{"formula": "Ga1 N6 Sc3 Y2", "sg": "P3m1, No. 156", "xc": "DFT-LDA", "computed smallest direct gap [eV]": 1.176}
{"formula": "Al2 Co3 Sr1", "sg": "P6/mmm, No. 191", "xc": "GGA-PBEsol", "volume per atom [Å3/atom]": 15.3}
{"formula": "Cl2 F2 K1 Ti1", "sg": "P4/mmm, No. 123", "xc": "HSE", "maximum local spin moment [Bohr magnetons]": 0.909}
{"formula": "Ge1 Se1 Sn1 Te1", "sg": "P2_1/m, No. 11", "xc": "r²SCAN+rVV10", "lattice parameter a [Å]": 4.822, "cell parameter along the b axis [Å]": 4.096, "c-axis length [Å]": 11.41, "density ρ [g cm⁻³]": 5.866, "⟨d_NN⟩ [Å]": 2.693, "interaxial angle β in the conventional cell [degrees]": 90.52}
{"formula": "MoNi4", "sg": "I4/m", "xc": "r²SCAN", "ΔH_f [eV per atom]": -0.04}
{"formula": "famatinite (Cu3SbS4)", "experiment": "Cu3SbS4 (I-42m): highest zone-centre phonon 344 cm⁻¹ (film, Raman)", "xc": "r²SCAN", "remark": "without LO-TO splitting", "highest phonon wavenumber at q = 0 (without LO–TO splitting) [cm⁻¹]": 317}
{"formula": "MgRhCuZn", "sg": "Pmmm", "xc": "MACE-MPA-0 (machine-learned potential)", "lowest q = 0 optical phonon frequency ν_opt (minus sign if imaginary) [cm⁻¹]": 121.2}
{"formula": "Au1 Pd4", "sg": "Immm, No. 71", "case": "+1.5% biaxial strain parallel to (010)", "xc": "GGA-PBEsol", "remark": "without LO-TO splitting", "highest phonon wavenumber at q = 0 (without LO–TO splitting) [cm⁻¹]": 209}